Calculated properties

When GeSi$_5$ (P2/m) is calculated with PET-OMAD-S (machine-learned potential), the average volume per atom is 20.4 A^3/atom. When monoclinic Sn$_5$Cu$_6$ (-3% biaxial strain parallel to (001)) is calculated with r2SCAN, the average volume per atom is 17.2 A^3/atom. Experimentally, unstrained Sn5Cu6 (C2/c) has a volume of 17.78 Å³/atom (diffraction). When Pb2Sn8Se5Te5 (Cm) (-2.4% biaxial strain in the (001) plane) is calculated with r2SCAN, the average volume per atom is 30.3 A^3/atom. When Cu$_2$MgTe$_2$ (P$\bar{4}$m2) is calculated with r2SCAN, the average volume per atom is 23.9 A^3/atom. We ran PBE+D3 on Cs$_4$As$_3$Cl$_3$ (Cm) and found that its average volume per atom is 43.8 A^3/atom. When Bi$_2$Na$_3$ (C2/c) is calculated with PBEsol, the average volume per atom is 29.8 A^3/atom. When ordered W$_{0.5}$Mo$_{0.5}$N (Pmc2$_1$) is calculated with PBEsol, the average volume per atom is 9.9 A^3/atom. When NiB (P63/mmc) (+2% biaxial strain in the (0001) plane) is calculated with PBEsol, the average volume per atom is 8.5 A^3/atom. Measurements on unstrained NiB (Cmcm) find a volume of 8.02 Å³/atom (diffraction). We ran LDA on Ba2ZrPbO6 (I4/m) (+1.6% biaxial strain in the (001) plane) and found that its average volume per atom is 15.0 A^3/atom. We ran PBEsol on Sr2FeTaO6 (P4/mmm) and found that its average volume per atom is 12.3 A^3/atom. In experiments on Sr2FeTaO6 (P21/c), the volume is 12.57 Å³/atom (diffraction). When AgGaS2 (P-4m2) is calculated with PBEsol, the average volume per atom is 21.2 A^3/atom. Measurements on AgGaS2 (I-42d) find a volume of 21.15 Å³/atom (diffraction). We ran PBE on Al$_7$Cu$_3$Co$_4$ (P3m1) (uniaxially strained by +0.8% along [11$\bar{2}$0]) and found that its average volume per atom is 13.2 A^3/atom. When monoclinic CuMgO₈W₂ (P2) is calculated with CHGNet 0.3.0 (machine-learned potential), the average volume per atom is 11.4 A^3/atom. When Co2Si (Pnma) is calculated with PBEsol, the average volume per atom is 10.3 A^3/atom. Experiment gives Co2Si (Pnma) a volume of 10.89 Å³/atom (diffraction). We ran rVV10 on ReMo$_3$Te$_8$ (Pmm2) and found that its average volume per atom is 26.5 A^3/atom. We ran PBE on TaGe2 (I4/mmm) and found that its average volume per atom is 16.5 A^3/atom. When TaGe2 (P6222) is measured, the volume is 15.79 Å³/atom (diffraction).